DFT results

Calculations on 2H-ScCuO2 in P63/mmc (+1% uniaxial strain along [0001]) with r²SCAN yield a cell length a of 3.205 Å, a lattice constant c of 11.46 Å, a volumetric mass density of 4.575 g/cm³, a nearest-neighbor distance averaged over all atoms of 1.905 Å, a shortest O nearest-neighbour distance of 1.833 Å and a longest O bond length in the first coordination shell of 1.833 Å. Measurements on unstrained ScCuO2 (P63/mmc) find a = 3.215, c = 11.386 Å (290 K, diffraction).
Calculations on Ga5N3P2 in R3m, rhombohedral with r²SCAN yield a cell length a of 3.445 Å, a lattice constant c of 42.72 Å, a volumetric mass density of 5.134 g/cm³ and a nearest-neighbor distance averaged over all atoms of 2.044 Å.
Calculations on Sn2TiS3Se3 in P3m1, trigonal (at 0.5 GPa) with r²SCAN+rVV10 yield a cell length a of 3.660 Å, a lattice constant c of 17.89 Å, a volumetric mass density of 4.948 g/cm³, a nearest-neighbor distance averaged over all atoms of 2.570 Å, a shortest Sn nearest-neighbour distance of 2.573 Å and a longest Sn bond length in the first coordination shell of 2.664 Å.
Calculations on Al3PAs2 in I-4m2, tetragonal (+1% biaxial strain in the (001) plane) with r²SCAN yield a cell length a of 4.006 Å, a lattice constant c of 16.64 Å, a volumetric mass density of 3.254 g/cm³, a nearest-neighbor distance averaged over all atoms of 2.428 Å, a shortest As nearest-neighbour distance of 2.454 Å and a longest As bond length in the first coordination shell of 2.455 Å.
Calculations on Zr2SSe2Te in Pm, monoclinic with r²SCAN+D3(BJ) yield a cell length a of 6.396 Å, a b-axis length of 3.804 Å, a lattice constant c of 6.583 Å, a volumetric mass density of 5.186 g/cm³, a nearest-neighbor distance averaged over all atoms of 2.657 Å and a mean nearest-neighbour (NN) distance of zirconium for a coordination number of 6 of 2.712 Å.
Calculations on β-GaS in P63/mmc with r²SCAN+D3(BJ) yield a cell length a of 3.577 Å, a lattice constant c of 15.48 Å, a volumetric mass density of 3.940 g/cm³, a nearest-neighbor distance averaged over all atoms of 2.326 Å, a shortest Ga nearest-neighbour distance of 2.326 Å and a longest Ga bond length in the first coordination shell of 2.434 Å. In the lab, it shows a = 3.587, c = 15.504 Å (2H hexagonal (beta), X-ray diffraction) and a density of 3.86 g/cm³ (298 K).
With r²SCAN, we obtain for KAlSbH in R3m, rhombohedral (-2% biaxial strain in the (0001) plane) a cell length a of 4.272 Å, a lattice constant c of 19.22 Å, a volumetric mass density of 3.096 g/cm³, a nearest-neighbor distance averaged over all atoms of 2.172 Å, a shortest K nearest-neighbour distance of 2.727 Å and a longest K bond length in the first coordination shell of 2.727 Å.
Calculations on B5N3PAs in Imm2, orthorhombic (at 4 GPa) with r²SCAN yield a cell length a of 2.851 Å, a b-axis length of 2.861 Å, a lattice constant c of 20.13 Å, a volumetric mass density of 4.084 g/cm³, a nearest-neighbor distance averaged over all atoms of 1.720 Å and a shortest B nearest-neighbour distance of 1.653 Å.
Calculations on YPt2Al3 in P6/mmm, hexagonal with r²SCAN yield a cell length a of 5.374 Å, a lattice constant c of 4.183 Å, a volumetric mass density of 8.889 g/cm³ and a nearest-neighbor distance averaged over all atoms of 2.687 Å. When YPt2Al3 (YPt2Al3 type, Cmmm) is measured, the density is 8.93 g/cm³ (single crystal, X-ray density, single-crystal XRD).
Calculations on AuHS in Aem2 with rVV10 yield a cell length a of 4.824 Å, a b-axis length of 7.295 Å, a lattice constant c of 6.331 Å, a volumetric mass density of 6.857 g/cm³, a nearest-neighbor distance averaged over all atoms of 1.695 Å and a mean S NN distance of 1.369 Å.
With r²SCAN, we obtain for VIr2Rh in P4/mmm, tetragonal (-1% biaxial strain in the (110) plane) a cell length a of 3.800 Å, a lattice constant c of 3.737 Å, a volumetric mass density of 16.57 g/cm³, a nearest-neighbor distance averaged over all atoms of 2.665 Å, a shortest V nearest-neighbour distance of 2.665 Å and a longest V bond length in the first coordination shell of 2.708 Å.
With PBEsol, we obtain for Zr2VMo in R-3m, rhombohedral a cell length a of 4.653 Å, a lattice constant c of 11.54 Å, a volumetric mass density of 7.579 g/cm³ and a nearest-neighbor distance averaged over all atoms of 2.853 Å.
With r²SCAN, we obtain for Hf2CoN in Cmcm, orthorhombic a cell length a of 3.129 Å, a b-axis length of 15.79 Å, a lattice constant c of 4.465 Å, a volumetric mass density of 12.95 g/cm³, a nearest-neighbor distance averaged over all atoms of 2.322 Å and a shortest Co nearest-neighbour distance of 2.510 Å.
Calculations on In3Al3As2Sb4 in P3m1, trigonal with r²SCAN yield a cell length a of 4.389 Å, a lattice constant c of 21.58 Å, a volumetric mass density of 4.899 g/cm³ and a nearest-neighbor distance averaged over all atoms of 2.644 Å.
Calculations on InGaAlN3 in Cm, monoclinic with r²SCAN yield a cell length a of 10.85 Å, a b-axis length of 3.248 Å, a lattice constant c of 4.629 Å, a volumetric mass density of 5.707 g/cm³, a nearest-neighbor distance averaged over all atoms of 1.941 Å and a lattice angle β of the conventional cell of 115.2 degrees.
Calculations on CaWO4 in I4_1/a, tetragonal (-3% uniaxial strain along [001]) with HSE06 yield a cell length a of 5.302 Å, a lattice constant c of 11.06 Å, a volumetric mass density of 6.152 g/cm³, a nearest-neighbor distance averaged over all atoms of 1.885 Å, a shortest O nearest-neighbour distance of 1.780 Å and a longest O bond length in the first coordination shell of 1.780 Å. Experimentally, unstrained CaWO4 (scheelite, I41/a) has a = 5.24, c = 11.35 Å (powder, XRD) and a density of 6.1 g/cm³ (single crystal).